First-principles data

Formula, Symmetry, Case, Theory, Remark, Result, experiment
CsF, F-43m, -, PET-OMat-S+D3(BJ) (machine-learned potential), -, bulk modulus 16 GPa, "CsF (Fm-3m): bulk modulus 25 GPa (295 K, average of room-temperature measurements in Landolt-Börnstein)"
WCrO6, P4/mmm, -1% biaxial strain in the (001) plane, DFT-r2SCAN, -, lattice constant a 5.178 Å; lattice constant c 3.751 Å; density 5.479 g/cm³; mean distance to the nearest neighbour 1.816 Å; shortest distance from W to its first shell of neighbours 1.875 Å; longest distance from W to its first shell of neighbours 1.881 Å, -
GaAlPSb, Pmm2, +4.5% shear strain between [010] and [001], DFT-PBEsol, -, calculated smallest direct gap 0.301 eV, -
BaCaTi2O6, Amm2, -, SevenNet-l3i5+D3(BJ) (machine-learned potential), -, volume 12.3 Å³/atom, -
MgBi2SnO6, Cm, at 5 GPa, DFT-PBE, -, volume 13.6 Å³/atom, -
Mn3Fe8Co, R32, -2.25% uniaxial strain along [1-100], MEAM (force field), -, "energy relative to the unstrained cell 1.914 meV/atom; uniaxial stress, positive in tension -2.826 GPa", -
GeSc2Se2Te2, C2, C2 order, DFT-PBEsol, -, volume 25.5 Å³/atom, -
ordered In0.5Ga0.5Sb, P3m1, -3% biaxial strain in the (10-10) plane, DFT (LDA), without LO-TO splitting, top optical phonon 219 cm-1, -
ordered ZnS0.5Se0.5, P3m1, +2% biaxial strain in the (0001) plane, MACE-MPA-0 (machine-learned potential), -, "energy relative to the unstrained cell 6.824 meV/atom; mean in-plane stress, positive in tension 2.409 GPa", -
MoSeTe, P-3m1, -, rev-vdW-DF2, -, volume 22.9 Å³/atom, -
B1 ZnO, -, -, DFT-r2SCAN, doubtful: it includes the strain energy of another functional's geometry, energy of formation -1.56 eV/atom, ZnO (P63mc): formation enthalpy -348.28 kJ/mol (298.15 K)
Nb4VC5, R-3m, -, DFT-PBEsol, -, density 7.578 g/cm³; mean distance to the nearest neighbour 2.184 Å; lattice constant a 3.111 Å; lattice constant c 37.86 Å; mean distance from the Nb site to its 6 nearest neighbours 2.214 Å, -